formula, symmetry, system, theory, calculated bandgap [eV], measured
zinc-blende aluminum phosphide, "F-43m, #216", -, GW (G₀W₀@LDA), 2.40, band gap 2.52 eV
B3PAs2, "Imm2, #44", -, DFT-LDA, 1.06, -
SrB6 (strontium hexaboride), "Pm-3m, #221", using the LaB6 cell parameters, DFT (r2SCAN), 0.00, "unstrained SrB6 (cubic hexaboride (CaB6 type), Pm-3m): band gap 1.0 eV (20 K, ARPES)"
PbHg2SeTe2, "Imm2, #44", -, HSE06@PBE, 0.88, -
TaNbO5, "Pmn21, #31", biaxially strained by +3% in the (001) plane, HSE06@PBE, 4.22, -
C15 ZrMo2, Fd-3m, +1.6% biaxial strain in the (001) plane, vdW-DF-cx, 0.00, "unstrained ZrMo2 (Laves, Fd-3m): band gap 0 eV (a metal, no gap)"
ScGaO3, "R3c, #161", -, DFT (PBE), 3.57, -
ordered Cd0.5Hg0.5S, "Cm, #8", +1% [100] uniaxial strain, GLLB-SC, 1.08, -
Ga3Al3AsP5, "P1, #1", -, GLLB-SC, 2.50, -
zinc-blende germanium carbide, -, biaxially strained by -1.5% in the (110) plane, GW (G₀W₀@PBEsol), 2.15, -
h-BN, P63/mmc, +1% uniaxial strain along [11-20], rSCAN, 4.03, "unstrained BN (hexagonal, P63/mmc): band gap 6.4 eV (approximate)"
RuCoNiSi6, I4mm, -, WC, 0.00, -